Simulation summary

(112̄0) ilmenite-type ZnGeO₃ surface, 10.0-Å-thick slab; vdW-DF (remark: doubtful: the cells may differ in a second way, such as a distortion that only some of them made, so their differences needn't come from the stated change); VBM depth below vacuum: 7.25 eV
GaAlO3 (space group Cc), (010) surface, 5.6 Å film; GGA-PBEsol; VBM depth below vacuum: 7.16 eV
(100) orthorhombic ZnSiN₂ surface, 10.5-Å-thick slab; r²SCAN; VBM depth below vacuum: 5.65 eV
GeSb₂SeTe₃ (space group R3m), isolated sheet, 1-layer; DFT-LDA; VBM depth below vacuum: 5.31 eV
(010) BiSeCl surface (space group Pnma), 8.3-Å-thick slab; MS2; VBM depth below vacuum: 6.11 eV
zinc-blende BP (space group F-43m), (110) surface, 19.2 Å film; r²SCAN; VBM depth below vacuum: 5.66 eV
TiCdBrCl₅, isolated sheet; GGA-PBE; VBM depth below vacuum: 7.55 eV
(112̄0) CuPt-ordered Ga₂PAs surface (space group R3m), 3.9-Å-thick slab; SCAN; VBM depth below vacuum: 5.63 eV
Sn₂S₃Se (space group Cm), isolated sheet, 1-layer; r2SCAN+D3(BJ) (remark: doubtful); VBM depth below vacuum: 6.58 eV
GeSb₂Se₂Te₂, V_Se× center (next to 3 Sb) in a sheet, 28 atoms/cell; optB88-vdW (remark: doubtful); VBM depth below vacuum: 5.99 eV
WTe₂, isolated sheet; r²SCAN; VBM depth below vacuum: 4.86 eV
(110) TlCuSe₂ surface (space group I4̄2d), 4.1-Å-thick slab; PBE+D3(BJ); VBM depth below vacuum: 4.86 eV
(112̄0) AlInAsSb surface (space group R3m), 8.8-Å-thick slab; HSE; VBM depth below vacuum: 5.33 eV
(112̄0) GePbCSn surface (space group P3m1), 8.1-Å-thick slab; GGA-PBEsol; VBM depth below vacuum: 4.52 eV
SnO2 (space group P-3m1), sheet, 2 layers; PBE+rVV10L; VBM depth below vacuum: 8.31 eV; vs experiment: SnO2 (rutile, P42/mnm): ionisation energy = 8.5 eV
(112̄0) Al₂CO surface (space group P6̄m2), 5.2-Å-thick slab; HSE06@PBE; VBM depth below vacuum: 5.40 eV
(010) ZnMgO₂ surface (space group Cm), 4.9-Å-thick slab; HSE06@PBE; VBM depth below vacuum: 7.01 eV
LiBC (space group P63/mmc), (11-20) surface, 4.1 Å film; GGA-PBE; VBM depth below vacuum: 3.78 eV
Ga₃Te₂Se, Sb_Te center (site 4 of 4) in a sheet, on 1 of 12 sublattice sites; HSE; VBM depth below vacuum: 5.70 eV
Bi₂Sb₂Se₃Te₃, isolated sheet; DFT-LDA (remark: doubtful); VBM depth below vacuum: 5.62 eV
ZnTe (space group F-43m), (110) surface, 4.4 Å film; GGA-PBEsol; VBM depth below vacuum: 5.46 eV; vs experiment: ionisation energy = 5.76 eV ((110) face)
(101̄0) wurtzite CdSe surface, 11.2-Å-thick slab; rSCAN; VBM depth below vacuum: 5.98 eV; vs experiment: CdSe (wurtzite, P63mc): ionisation energy = 6.62 eV (photothreshold)
ZnCd₃Cl₈ (space group C2/m), isolated sheet, 2 monolayers; PBE+D3(BJ); VBM depth below vacuum: 7.88 eV
SnGeSeTe (space group Pm), isolated sheet, 1-layer; rev-vdW-DF2 (remark: doubtful); VBM depth below vacuum: 4.28 eV